DFT results

crystal & symmetry & theory & remark & result & observed \\
\hline
1T-FeI2 & - & PBEsol & - & Fe spin moment 3.37 μB & ordered moment = 3.7 μB (for Fe) \\
orthoferrite FeO3Sm & Pnma & AM05 & 4f moments left out & Fe spin moment 3.46 μB & ordered moment = 3.692 μB (single crystal, for Fe, single-crystal neutron diffraction at 300 K) \\
FeKO2 & Pbca & rVV10 & - & Fe spin moment 3.16 μB & ordered moment = 3.91 μB (for Fe) \\
Fe2Mo3O8 & P6_3mc & r²SCAN+D3 & D3 may have made this false & Fe spin moment 3.52 μB; Mo spin moment 0.08 μB & ordered moment = 4.61 μB (hexagonal polar, for Fe, 1.7 K, neutron powder diffraction) \\
L10 FePt & - & LDA & - & Fe spin moment 2.68 μB; Pt spin moment 0.00 μB & ordered moment = 2.8 μB (for Fe, by neutron diffraction, on a bulk sample) \\
FeMo2O8Rb & P-3m1 & revTPSS & - & Fe spin moment 3.84 μB & FeMo2O8Rb (P-3): ordered moment = 3.9 μB (for Fe) \\
filled skutterudite CaFe4Sb12 & - & B3LYP & - & Fe spin moment 2.10 μB & - \\
beta-FeSi2 & - & BEEF-vdW & - & Fe spin moment 0.00 μB & - \\